{"formula": "Hf₂ZrIrN", "sg": "Cmcm", "xc": "DFT (r2SCAN)", "magnetic moment [μB/atom]": 0.00}
{"formula": "Y₃Cu₇Si₄", "sg": "C2/m", "xc": "DFT (r2SCAN)", "formation energy per atom [eV/atom]": -0.50}
{"formula": "Y₆GaSe₂S₃(101̄) surface", "sg": "C2/m", "xc": "r2SCAN+rVV10", "γ_surf [J m-2]": 0.86}
{"formula": "Mg₄ZnO₅", "sg": "C2/m", "xc": "DD-r2SCANH with spin-orbit coupling", "difference between the lowest direct and fundamental band gaps (E_dir − Eg) in DD-r2SCANH [eV]": 0.33}
{"formula": "Cu₂HgIn₂S₅", "sg": "Cm", "xc": "hybrid DFT (HSE06)", "magnetic moment [μB/atom]": 0.00}
{"formula": "In₃GaO₆", "sg": "R3̄", "case": "Li interstitial", "xc": "a hydrogen-like model (on r2SCAN's band mass)", "remark": "a hydrogen-like estimate", "donor level below the CBM [eV]": 0.02, "distance of the deepest charge transition level from the closer band edge [eV]": 0.02}
{"formula": "SrAlGeH", "sg": "P3m1", "xc": "DFT (r2SCAN)", "crystal density [g cm⁻³]": 4.03, "energy above the lowest-energy combination of other phases [meV/atom]": -61, "cohesive energy per atom [eV/atom]": 3.52}
{"formula": "wolframite-type indium niobate", "case": "pH: 7", "xc": "a Pourbaix diagram (r2SCAN, with tabulated energies of ions and oxides)", "ΔG_pbx (pH 7, 1.23 V) [eV/atom]": 0.00, "atomic fraction lost to dissolution or gas evolution at pH 7 and 1.23 V (excluding O and H) [%]": 0.00, "volume of oxygen-bearing solid decomposition products relative to the original volume at 1.23 V and pH 7": 0.0}
{"formula": "CdC₆H₉N₉·3H₂O", "sg": "Cc", "xc": "r2SCAN+rVV10", "magnetic moment [μB/atom]": 0.00}
{"formula": "Hg₃SeS₂", "sg": "C2", "xc": "DFT (r2SCAN)", "calculated Eg (direct) [eV]": 1.59}
{"formula": "Sc₂BiTe", "sg": "P6₃/mmc", "xc": "r2SCAN+rVV10", "magnetic moment [μB/atom]": 0.00}
{"formula": "MgZrF6", "sg": "Fm-3m", "xc": "DFT (r2SCAN)", "elastic shear modulus [GPa]": 39, "elastic modulus (E) [GPa]": 102}
{"formula": "Cu6TaNbS8", "sg": "P-4m2", "xc": "hybrid DFT (HSE06)", "calculated band gap with SOC [eV]": 2.66}
{"formula": "ferruccite (sodium tetrafluoroborate)", "xc": "r2SCAN+rVV10", "elastic shear modulus [GPa]": 15, "elastic modulus (E) [GPa]": 40}
{"formula": "CoTiO3", "sg": "R-3", "experiment": "ordered moment 3.08 μB (for Co, at 1.5 K, by neutron diffraction, on a powder)", "xc": "DFT (r2SCAN)", "maximum local magnetic moment [μ_B]": 2.52, "saturation magnetisation μ_0M_s [T]": 0.00, "ferromagnetic stabilization energy relative to the lowest competing magnetic order [meV per magnetic atom]": -5}
{"formula": "LiRuIn₂(111) surface", "sg": "Fm3̄m", "xc": "DFT (r2SCAN)", "γ_surf [J m-2]": 0.94}
{"formula": "Co₈NbRh₁₅S₃₂", "sg": "Cm", "xc": "hybrid DFT (HSE06)", "calculated band gap Eg [eV]": 0.50}
{"formula": "stannite copper zinc germanium sulfide", "sg": "I4̄2m", "experiment": "Cu2ZnGeS4 (phase not stated): electronic permittivity 6.3 (Sellmeier extrapolation to infinite wavelength, spectroscopic ellipsometry)", "xc": "DFT (r2SCAN)", "electronic contribution to the dielectric constant from r2SCAN": 8.09}
{"formula": "Sr3CoON2", "sg": "P4/mmm", "xc": "DFT (r2SCAN)", "maximum local magnetic moment [μ_B]": 2.06, "saturation magnetisation μ_0M_s [T]": 0.00, "ferromagnetic stabilization energy relative to the lowest competing magnetic order [meV per magnetic atom]": -13}
{"formula": "Fe₃Co₄Ge", "sg": "P4/mmm", "xc": "the RPA on formation and cohesion (on r2SCAN's orbitals)", "remark": "from ferromagnetic hcp Co", "random-phase-approximation (RPA) formation energy [eV/atom]": -0.13}
{"formula": "Ag3Ge5P6", "sg": "I-43m", "xc": "r2SCAN+rVV10", "bulk modulus B [GPa]": 77}
{"formula": "ScB₄(001) surface", "sg": "P4/mbm", "xc": "DFT (r2SCAN)", "vacuum work function [eV]": 3.81}
{"formula": "La₆Pb₃N₂", "sg": "I4/mmm", "xc": "DFT (r2SCAN)", "atomic volume [Å³ per atom]": 30.4}
{"formula": "dinickel nitride", "sg": "Pnnm", "xc": "DFT (r2SCAN)", "remark": "the magnetic order is undecided", "magnetic moment [μB/atom]": 0.00}